Cu4SbAs in #99, P replacing As (P(As)), 1 in 4 / PET-OMat-S (machine-learned potential) / substitution energy E_sub: 0.12 eV
HfNb2VC4 in #160, (11-20)-oriented surface, 4.7 Å film / GGA-PBE / DOS within ~0.2 eV of EF: 0.571 states/eV per atom
rhombohedral InSe, sheet, 1 layer / r2SCAN+rVV10 / VBM depth below vacuum: 6.31 eV
rutile-type ZrO2 in P42/mnm / MACE-MPA-0 (machine-learned potential) / E_f: -3.48 eV atom⁻¹ [measured: ZrO2 (baddeleyite, P21/c): formation enthalpy -1100.6 kJ/mol]
cubic perovskite RbCdF3, Sr replacing Rb (Sr(Rb)), 1 in 8 / PET-OMat-S+D3(BJ) (machine-learned potential) / substitution energy E_sub: -1.68 eV
PbMgSe2 in #166, (11-20)-oriented surface, 6.1 Å film / r²SCAN / mean nearest-neighbour (NN) spacing: 2.718 Å / film thickness t from the outermost nuclear positions: 4.287 Å / shortest interatomic contact: 2.572 Å
Nb in Im-3m, neutral N interstitial, 32-atom cell / GGA-PBE / DOS within ~0.4 eV of EF: 1.176 states/eV per atom
altaite (PbTe), (001)-oriented surface, 9.8 Å film / PBE+SOC (remark: doubtful: the gap is so narrow that the bands may be crossed or inverted) / theoretical VBM–CBM gap: 0.13 eV [measured: bulk PbTe (rock salt, Fm-3m): band gap 0.19 eV (4 K, earlier experiment)]
W2Mo3 in #12, (110)-oriented surface, 12.6 Å film / GGA-PBE / workfunction: 4.35 eV
ZrSnS3Se in #156, Sb replacing Sn (Sb(Sn)), 1 in 4 / HSE06 (remark: doubtful: the step to a band edge, which was taken from another method's bands, may not hold here) / theoretical energy separation between the highest filled and lowest empty states: 0.000 eV
LiCo2S2O2 in #8, P replacing O (P(O)) (site 2 of 3), 25% P / GGA-PBEsol / DOS within ~0.4 eV of EF: 0.530 states/eV per atom / spin polarisation of the electronic states near the Fermi level: -8.15 % / net μ_spin per cell: 0.747 μ_B / maximum atom-resolved spin moment: 0.342 μ_B
2H-Ge, (10-10)-oriented surface, 6.9 Å film, hydrogen-capped / GGA-PBEsol / theoretical lowest direct bandgap: 0.936 eV
Cd5S2SeTe2 in #160 / GGA-PBEsol (remark: without LO-TO splitting) / ω_max(Γ): 278 1/cm
LuScPt2Bi2 in #160, Zn replacing Pt (Zn(Pt)) (next to 4 Bi, 3 Lu and 1 Sc), 1 in 8 / r²SCAN / substitution energy E_sub: 3.44 eV
LiHg3, (0001) film, about 7 Å thick / LDA / workfunction: 4.37 eV
Cd4ZnSe3S2 in #8 / GGA-PBE (remark: doubtful: it includes the strain energy of another functional's geometry) / mixing energy relative to Cd4ZnS5 and Cd4ZnSe5 in the Cm structure: 8.375 meV per atom
Mo2S2TeSe in #156, neutral Se vacancy defect (v(Se)) (site 2 of 2), 36-atom cell, from the pure elements / LDA (remark: doubtful: it includes the strain energy of another functional's geometry) / E_f: 3.24 eV
Pb3SSe2 in #139, As replacing Se (As(Se)), 1 in 10 / mBJ / theoretical maximum gap around the Fermi energy: 0.834 eV / theoretical energy separation between the highest filled and lowest empty states: 0.000 eV
LaAlRu in #74, neutral Al-on-Ru antisite defect (Al(Ru)), under +2.25% of biaxial strain in the (001) plane (on the ordered crystal's own axes), 24-atom cell / MS2 / DOS within ~0.4 eV of EF: 0.668 states/eV per atom
Al2NP in #156, (11-20)-oriented surface, 6.9 Å film / LAK (remark: doubtful: it includes the strain energy of another functional's geometry) / E_surf: 0.43 J/m^2
Cd2PI in P3m1, (11-20) surface, 10.9 Å film / GGA-PBE / VBM depth below vacuum: 4.93 eV
Cs2SrV4O12 in #123 / GGA-PBE / lattice constant a: 8.018 Å / cell length c: 5.671 Å [measured: a = 7.916, c = 5.58 Å (diffraction)]
SrPb2Ti3O9 in #99 / GGA-PBE / elastic stiffness coefficient c13: 60.19 GPa / elastic stiffness coefficient c33: 33.56 GPa / elastic stiffness coefficient c44: 40.81 GPa / Poisson's ratio (Hill): 0.259
ScIn2GaO6 in R3 / SevenNet-0 (machine-learned potential) / GH: 58.90 GPa / E_Hill: 157.7 GPa / elastic stiffness coefficient c11: 267.2 GPa / elastic stiffness coefficient c12: 147.2 GPa / elastic stiffness coefficient c13: 111.3 GPa / elastic stiffness coefficient c33: 212.8 GPa